First-principles data

[DFT-HSE06] calcium zinc nitride (CaZn2N2) (P-3m1, No. 164): formation energy per atom = -0.4 eV atom⁻¹
[DFT-PBE] orthorhombic YTiO3: orientation-averaged shear modulus G = 78.1 GPa, Young's modulus of a randomly oriented polycrystal = 205 GPa, ν (polycrystalline) = 0.313, elastic constant C11 = 311 GPa, elastic constant C12 = 138 GPa, elastic constant C13 = 151 GPa
[PBE+D3] skutterudite cobalt triphosphide: unit-cell edge length a = 7.640 Å [experiment: a = 7.702 Å (skutterudite, 298 K)]
[optB86b-vdW] cesium erbium zinc selenide (CsErZnSe3) (Cmcm, No. 63): unit-cell edge length a = 4.103 Å, lattice parameter b = 15.765 Å, length of lattice vector c = 10.796 Å [experiment: a = 4.117, b = 15.816, c = 10.857 Å (153 K, diffraction, on the paper's own axes)]
[r2SCAN, Reuss's bound, as under hydrostatic pressure] calcite-type cadmium carbonate: bulk elastic modulus = 100 GPa [experiment: bulk modulus = 98 GPa (powder, 295 K, X-ray P-V data to 7.3 GPa)]
[B3LYP] full-Heusler Ni2ZrSn: mean atomic volume = 16 Å³ per atom [experiment: volume = 15.38 Å³/atom (diffraction)]
[HSEsol] NaCl-type lanthanum nitride: computed min. direct gap = 0.54 eV
[vdW-DF2] antimony sulfobromide (Pnma, No. 62): formation energy per atom = -0.5 eV atom⁻¹